Computed values

formula; space group; case; method; remark; vacuum work function [eV]; experiment
PtPdTe4 (0 1 0); C2/m; 8.1 Å thick; GGA-PBEsol; -; 4.79; -
TaTe4; -; slab cut parallel to the (110) plane, film thickness ~9 Å; optB88-vdW; -; 4.09; -
InBi; -; (100) film, about 12 Å thick, with As for the outermost Bi; GGA-PBE; -; 4.25; -
TiGeSi; P2/c; (001) surface, 4.3 Å film; GGA-PBEsol; -; 3.99; -
AgSi4 (1 0 0); Fmmm; 4.9 Å thick; GGA-PBEsol; -; 4.64; -
Pb2SnSe3 (1 0 0); Immm; 6.4 Å thick; GGA-PBE; doubtful; 4.26; -
ZrB2; -; slab cut parallel to the (11-20) plane, ~8 Å thick, outermost Zr replaced by Hf; rev-vdW-DF2; -; 4.56; -
CoB; -; slab cut parallel to the (010) plane, ~11 Å thick, outermost B replaced by C; GGA-PBEsol; -; 4.50; -
Pd4Se (0 0 1); P-421c; 5.6 Å thick; GGA-PBEsol; -; 4.96; -
ZrTi2N3 (1 1 0); I4/mmm; 4.4 Å thick; GGA-PBE; -; 2.47; -
TaTiSi2 (11-20); R-3m; 5.4 Å thick; GGA-PBEsol; -; 4.46; -
WAlAs (1 1 0); I4mm; 11.6 Å thick; rSCAN; -; 4.09; -
Fe; -; slab cut parallel to the (001) plane, film thickness ~14 Å; GGA-PBEsol; doubtful; 4.89; -
LiPd2Cu (1 1 0); Fm-3m; 6.4 Å thick; GGA-PBEsol; -; 4.47; -
NiAs-type SnCu (10-10); -; 10.6 Å thick; WC; -; 4.28; -
SnSb2Te4; -; point defect In_Sn in a sheet, 1 of 4 replaced; DFT-LDA; -; 4.88; -
marcasite-type CrSb2 (0 0 1); -; 7.9 Å thick; GGA-PBE; -; 4.14; -
Heusler Ni2MnSn (1 1 0); Fm-3m; 8.4 Å thick; DFT-LDA; -; 4.73; -
NaCl-type SnTe (1 1 0); -; 11.3 Å thick; GGA-PBE; -; 4.40; SnTe (cubic, Fm-3m): work function = 5.4 eV (298 K)
layered perovskite Sr2VO4 (0 0 1); -; 6.3 Å thick; r²SCAN; -; 1.95; -
WTe2; Pmn21; atomically thin sheet, N = 2 layers; GGA-PBE; -; 4.29; WTe2 (Pmn21): work function = 4.9 eV ((001) face, laser ARPES)
Ru3RhCo2Al6 (1 0 0); P2/m; 12.4 Å thick; GGA-PBE; -; 4.58; -
Ag2Al3 (0 0 1); C2/m; 15.0 Å thick; r²SCAN; -; 4.36; -
NaPb3 (1 1 1); Pm-3m; 8.4 Å thick; r²SCAN; -; 3.73; -
HfWO4 (0 1 0); Cmmm; 13.9 Å thick; GGA-PBE; -; 3.51; -
HfWN2; P-6m2; (11-20) surface, 7.3 Å film; GGA-PBEsol; -; 2.90; -
ZnAl2 (0 0 1); Immm; 8.5 Å thick; PBE+D3; -; 3.82; -
ScGa3C3; P-6m2; (11-20) surface, 3.4 Å film; r2SCAN+D3(BJ); -; 3.87; -
Mo3B2 (1 0 0); P4/mbm; 12.0 Å thick; GGA-PBE; -; 4.43; -
BiSb (0 1 0); P21/m; 8.9 Å thick; GGA-PBE; -; 4.11; -
Zr2Se2TeS; -; sheet; GGA-PBEsol; doubtful; 5.09; -
CdSiBi2; I-42d; (110) surface, 6.9 Å film; GGA-PBEsol; -; 4.35; -